First-principles data

- GeSi4 (I-4m2), at 1 GPa: HSE06 hybrid DFT computed smallest direct gap 1.039 eV
- LaBi2O4I (P4/mmm): HSE06 hybrid DFT computed smallest direct gap 2.461 eV
- ZnGeN2 (R-3m): DD-RSH-CAM computed smallest direct gap 2.872 eV [measured: ZnGeN2 (Pna21): band gap = 3.2 eV]
- Be2SbN3 (Cmc21): HSE06 hybrid DFT computed smallest direct gap 3.153 eV
- AgPbSeF (P4/nmm): HISS computed smallest direct gap 2.740 eV
- Be5Pt (F-43m), -2.4% isotropic strain within the (001) plane: HSE12 computed smallest direct gap 1.167 eV
- Ba2LaTaO6 (R-3), +2.4% isotropic strain within the (10-10) plane: r2SCAN+SOC computed smallest direct gap 4.181 eV
- chalcopyrite AgAlSe2, uniaxially strained by +1% along [001]: WC computed smallest direct gap 1.060 eV [measured: unstrained AgAlSe2 (chalcopyrite, I-42d): band gap = 2.55 eV]
- RaMgPH (P3m1): HSEsol computed smallest direct gap 3.026 eV
- RbLiPdF6 (P312): DD-RSH-CAM computed smallest direct gap 9.274 eV
- BaSr2Zn3O6 (C2), at p = 4.5 GPa: r2SCAN+SOC computed smallest direct gap 2.935 eV
- CdAl2Se4 (P-42m), cell parameters taken from CuAl2Se4: mBEEF computed smallest direct gap 2.893 eV [measured: unstrained CdAl2Se4 (I-4): band gap = 3.08 eV (13 K, optical energy gap)]
- BeZnSeTe (P3m1): DD-RSH-CAM computed smallest direct gap 2.613 eV
- CdMgAsO4F (C2/c): r2SCAN+D3(BJ)-ATM computed smallest direct gap 3.324 eV
- SnGeSi4 (Cm): HISS computed smallest direct gap 1.416 eV
- ZnAl4Sb4S (R3m), +2.25% [0001]/[1-100] shear strain: HISS computed smallest direct gap 1.369 eV, energy relative to the unstrained cell 1.272 meV/atom, shear stress 0.657 GPa
- Na2CaMgAs2 (P-4m2): HSE06 hybrid DFT computed smallest direct gap 1.704 eV
- BaSn2 (Pnma): MVS (remark: doubtful) computed smallest direct gap 0.619 eV
- Pb3ZnSe4 (I-42m), cell parameters taken from Hg3ZnSe4: HSE06 hybrid DFT computed smallest direct gap 0.348 eV
- Sr4Zr3PbO12 (Im-3m): HSE06 hybrid DFT computed smallest direct gap 4.418 eV
- CsGaPH (P3m1): DD-RSH-CAM computed smallest direct gap 2.449 eV
- BaP (Immm): HSE06 hybrid DFT computed smallest direct gap 1.066 eV
- CsRbK2Au2Sb2 (Pm), -1.5% biaxial strain in the (001) plane: PBE0 computed smallest direct gap 2.239 eV
- LiTiRhSi (F-43m): HSE06 hybrid DFT computed smallest direct gap 2.338 eV
- In2SbBi (I-42d): revPBE0 (remark: doubtful: the k-mesh, or the interpolation on it, may be too coarse) computed smallest direct gap 0.465 eV
- Ca5B3O9F (Cm), uniaxially strained by +0.75% along [010]: PBEsol+D3(BJ) computed smallest direct gap 4.197 eV
- K2B2ZrO6 (R-3m): optB88-vdW computed smallest direct gap 3.447 eV
- β-V2O5, +2.4% isotropic strain within the (001) plane: HSE06+D3(BJ) computed smallest direct gap 3.342 eV, energy relative to the unstrained cell 9.112 meV/atom, mean in-plane stress, positive in tension 5.071 GPa [measured: unstrained V2O5 (Pmmn): smallest direct gap = 2.3 eV (powder, diffuse reflectance)]
- BeHgMg2S4 (R3m): HSE06 hybrid DFT computed smallest direct gap 2.296 eV
- Zn2Hg2SeTe3 (P3m1), (10-10) in-plane biaxial strain of -2.4%, no out-of-plane cell relaxation: HISS computed smallest direct gap 0.696 eV, energy relative to the unstrained cell 13.78 meV/atom, mean in-plane stress, positive in tension -3.196 GPa
- Al3PAsSb (C222), -1% uniaxial strain along [010]: B3PW91 computed smallest direct gap 2.179 eV
- GaInSSe (R3m), cell parameters taken from ScInSSe: r2SCAN meta-GGA computed smallest direct gap 0.564 eV